Calculated properties

LiEuPSe4 in Ama2, geometry: r2SCAN-rVV10 | r2SCANh | calculated minimum direct energy gap: 0.79 eV [experimental value: band gap = 2.0 eV]
CsSc(SeO3)2 in Pnma | BEEF-vdW | calculated minimum direct energy gap: 4.19 eV [experimental value: optical gap = 5.2 eV (298 K, UV-vis diffuse reflectance)]
NiWO4 in P2/c | PBE0 | calculated minimum direct energy gap: 4.96 eV [experimental value: NiWO4 (P2/c): smallest direct gap = 3.0 eV (nanostructure, UV-Vis-NIR absorbance)]
Rb3Ta2AsS11 in Cc, geometry: r2SCAN-rVV10 | G0W0@r2SCAN, plus r2SCAN's shift by spin-orbit coupling | calculated minimum direct energy gap: 3.36 eV [experimental value: optical gap = 2.21 eV (powder, electronic absorption spectroscopy)]
Bi7O5F11 in C2 | B3LYP (remark: it relaxed far from the starting structure) | calculated minimum direct energy gap: 5.62 eV [experimental value: band gap = 4.05 eV (UV-vis diffuse reflectance)]
Ba3Gd2P4S16 in Pbcn | rev-vdW-DF2 | calculated minimum direct energy gap: 1.41 eV
tetragonal RbH2PO4 | r2SCAN0 | calculated minimum direct energy gap: 8.46 eV
CsNbB2O6 in Pmn21 | vdW-DF2 | calculated minimum direct energy gap: 3.40 eV
NaBO2 in R-3c | r2SCAN+rVV10 | calculated minimum direct energy gap: 4.92 eV
B1 KI | HSEsol | calculated minimum direct energy gap: 4.87 eV [experimental value: band gap = 6.0 eV (rocksalt)]
alpha-LiBO2 | HSE | calculated minimum direct energy gap: 7.10 eV [experimental value: optical gap = 7.56 eV (vacuum-UV transmission cutoff)]
red bronze KMo3O9 in C2/m, on the r2SCAN structure | G0W0@r2SCAN | calculated minimum direct energy gap: 1.42 eV
EuMg2Sb2 in P-3m1, geometry: r2SCAN-rVV10 | r2SCAN0 | calculated minimum direct energy gap: 2.72 eV
Be2C in Fm-3m | rev-vdW-DF2 | calculated minimum direct energy gap: 4.16 eV
M'-YTaO4 in P2/c | MS2 | calculated minimum direct energy gap: 4.74 eV [experimental value: YTaO4 (C2/c): optical gap = 5.0 eV (single crystal, absorption edge from Tauc plots of polarized transmittance)]
Li2ZnSnSe4 in Pc, on the r2SCAN structure | LC-ωPBE | calculated minimum direct energy gap: 7.18 eV [experimental value: band gap = 2.0 eV (powder, diffuse reflectance)]
BN in F-43m | HSE06+D3 | calculated minimum direct energy gap: 10.72 eV [experimental value: BN (hexagonal (layered), P63/mmc): smallest direct gap = 6.42 eV (film, 300 K, photocurrent excitation spectroscopy)]
CaMg2Bi2 in P-3m1, on the r2SCAN+rVV10 structure | r2SCAN0 | calculated minimum direct energy gap: 2.03 eV
RbAg2SbS4 in P3221 | HSE | calculated minimum direct energy gap: 1.96 eV
Cs2Hg3I8 in Cm | HSE (remark: it relaxed far from the starting structure) | calculated minimum direct energy gap: 2.83 eV
γ-InSe in R3m | LDA | calculated minimum direct energy gap: 0.20 eV [experimental value: smallest direct gap = 1.35 eV (rhombohedral)]
KSi2P3 in C2/c | HSE | calculated minimum direct energy gap: 1.82 eV
KPb2Cl5 in P21/c, geometry: r2SCAN-rVV10 | CAM-B3LYP (remark: it relaxed far from the starting structure) | calculated minimum direct energy gap: 7.53 eV [experimental value: band gap = 4.79 eV (monoclinic)]
Tl2CdSnSe4 in I-42m, geometry: r2SCAN-rVV10 | G0W0@r2SCAN, plus r2SCAN's shift by spin-orbit coupling | calculated minimum direct energy gap: 1.33 eV [experimental value: band gap = 1.32 eV (300 K, optical absorption)]
BaMgF4 in Cmc21 | vdW-DF-cx | calculated minimum direct energy gap: 7.23 eV [experimental value: optical gap = 9.5 eV (absorption onset from transmission and excitation spectra)]
A-type Pr2O3 | BLYP (remark: 4f levels left out) | calculated minimum direct energy gap: 4.19 eV
Sr2CaWO6 in P21/c | PBE+D3 | calculated minimum direct energy gap: 3.24 eV [experimental value: band gap = 3.51 eV (double perovskite, powder, optical gap quoted from earlier work)]
Nowotny–Juza LiZnP, at the r2SCAN geometry | QSGW with the vertex | calculated minimum direct energy gap: 2.71 eV
pyrite-type NiS2 in Pa-3, at the r2SCAN geometry | G0W0@r2SCAN+U | calculated minimum direct energy gap: 2.47 eV
tetragonal BiOI, geometry: r2SCAN-rVV10 | G0W0@HSE06 | calculated minimum direct energy gap: 3.21 eV [experimental value: smallest direct gap = 1.94 eV (298 K, optical absorption)]
Bi2O2Se in I4/mmm | r2SCAN+D4 | calculated minimum direct energy gap: 1.85 eV
Tl2Hg3Se4 in C2/c, geometry: r2SCAN-rVV10 | DD-r2SCANH with spin-orbit coupling | calculated minimum direct energy gap: 1.91 eV [experimental value: optical gap = 1.57 eV (at an unstated temperature)]